DFT results

PBEsol predicts that a (11$\bar{2}$0) slab of R8 Sn (H-terminated 18.3 Å slab) has an electron work function of 4.38 eV.

PET-OMat-S (machine-learned potential) predicts that CuPt-ordered InGaAs2 in R3m has a volume of 26.8 Å³ per atom.

PBE predicts that a (100) slab of MnFeGe$_4$ (manganese iron germanide) in I422, No. 97 (8.9 Å thick film) has a magnetic moment per atom of 0.53 μB per atom.

vdW-DF-cx predicts that the (010) surface of monoclinic ZrO2 in P21/c (10.5 Å film) has a valence band maximum below the vacuum level of 3.48 eV.

PBEsol gives S incorporated on the P sublattice (S$_{\mathrm{P}}$) in MnCoP (manganese cobalt phosphide) in Pnma, No. 62 (dopant: S, 12.5%) a lattice parameter a of 5.799 Å, a cell length b of 3.403 Å, a unit cell dimension c of 6.586 Å, a mean dopant-site bond length (CN = 9) of 2.327 Å and a relative change in volume per atom of -0.013 %.

rev-vdW-DF2 gives TaNbW2SSe7 in Pm (remark: doubtful: it includes the strain energy of another functional's geometry) a ΔE$_{mix}$ vs. Pm Nb$_2$W$_2$SSe$_7$ and Pm Ta$_2$W$_2$SSe$_7$ of -0.601 meV per atom.

optB88-vdW predicts that a sheet of HfSn$_4$S$_{10}$ (hafnium tin sulfide) in C2/m, No. 12 (1-layer) (remark: doubtful: the k-mesh, or the interpolation on it, may be too coarse) has a formation enthalpy of -0.61 eV/atom.

PBE gives a (010) slab of PdNiGe$_2$ (palladium nickel germanide) in Pmn2$_1$, No. 31 (11.2 Å thick film) a mean distance to the closest neighbouring atom of 2.442 Å, an extent of the slab's atomic coordinates along the surface normal of 10.26 Å and a minimum nearest-neighbour distance of 2.387 Å.

LAK predicts that a neutral Ga vacancy (site 1 of 2) in InGa2Al3N6 in P1 (24-atom cell) has a net magnetic moment of the simulation cell (spin only) of 3 μ_B and a largest single-site spin moment (m$_{max}$) of 0.547 μ_B.

MEAM (force field) predicts that MnFeNi2 in P4/mmm (remark: doubtful: it relaxed to a cell whose proportions differ from the given one's by over 8%) has a bulk elastic modulus of 170 GPa.

PBEsol gives a neutral Ge interstitial (Ge$_{\mathrm{i}}$) in Hf$_2$Ge (hafnium germanide) in I4/mcm, No. 140 (24-atom host supercell) a maximum host-atom displacement of 0.619 Å.

PBEsol predicts that Co in Fm$\bar{3}$m, No. 225 has an electronic DOS in a window of about ±0.2 eV centered on the Fermi energy of 1.144 states/eV per atom, a mean magnitude of the group velocity on the Fermi surface of 3.727 10⁵ m/s, a near-E$_F$ spin polarization of -73.64 % and a largest single-site spin moment (m$_{max}$) of 1.585 μ_B. In the lab, Co (cubic close-packed (fcc), nanocrystalline, Fm-3m) shows an ordered moment of 1.8 μB (film, 21.6 nm, for Co, 300 K, SQUID magnetometry).

PBEsol gives ordered Sn$_{0.5}$Ge$_{0.25}$Si$_{0.25}$ in Pmm2, No. 25 a formation enthalpy of 0.11 eV/atom.

rev-vdW-DF2 gives Sb substituting for Ge in W2GeSi3 in P2/m (1 in 4) an electronic DOS in a window of about ±0.4 eV centered on the Fermi energy of 0.191 states/eV per atom.

PBEsol gives neutral antisite Ni on the Si sublattice (Ni$_{\mathrm{Si}}$) (next to 2 Co, 4 Si and 2 Ti) in Ti$_2$CoNiSi$_8$ (titanium cobalt nickel silicide) in Cmmm, No. 65 (24-atom supercell, referenced to the pure elements) (remark: doubtful: it includes the strain energy of another functional's geometry) a formation energy of 1.06 eV.

HSE06@PBE gives a sheet of CaCdBr$_4$ (calcium cadmium bromide) in P2/m, No. 10 (2-layer slab) a theoretical energy gap of 4.36 eV.

optB86b-vdW gives a (010) film of NaO$_2$ (sodium oxide) (t ≈ 8 Å, outermost O atoms replaced with N) an electronic DOS in a window of about ±0.2 eV centered on the Fermi energy of 1.042 states/eV per atom.

LDA predicts that a neutral vacant Ga site (Va$_{\mathrm{Ga}}$) (site 2 of 2) in ordered In$_{0.25}$Ga$_{0.75}$As in P$\bar{4}$m2, No. 115 (32-atom supercell, referenced to the pure elements) has a formation energy of 3.17 eV.

PW91 gives Fe$_3$CoB$_4$ (iron cobalt boride) in Pm, No. 6 (remark: doubtful: it includes the strain energy of another functional's geometry) a formation enthalpy of -0.34 eV/atom.

optB88-vdW predicts that As incorporated on the Se sublattice (As$_{\mathrm{Se}}$) (next to 3 Mo) in TaMoSe$_4$ (tantalum molybdenum selenide) in P$\bar{6}$m2, No. 187 (1 out of 16) (remark: doubtful: it includes the strain energy of another functional's geometry) has a substitution energy E$_{sub}$ of 1.36 eV.

PBEsol gives neutral antisite B on the As sublattice (B$_{\mathrm{As}}$) (site 2 of 2) in B$_5$N$_3$As$_2$ in R3m, No. 160 (40-atom host supercell) an average outward relaxation of the first-neighbor shell around the defect of -0.244 Å and a maximum host-atom displacement of 0.251 Å.

r2SCAN+rVV10 predicts that ZrW2 in Fd-3m has an electronic DOS in a window of about ±0.4 eV centered on the Fermi energy of 0.447 states/eV per atom.

PBE+D3 predicts that a (100) slab of Sr-Bi compound Sr$_2$Bi in I4/mmm, No. 139 (7.5 Å thick film) (remark: doubtful: it includes the strain energy of another functional's geometry) has a surface energy per unit area of 0.60 J m⁻².

HSE03 predicts that Ca₂ScRuO₆ in R3̄ has a theoretical energy gap of 1.79 eV.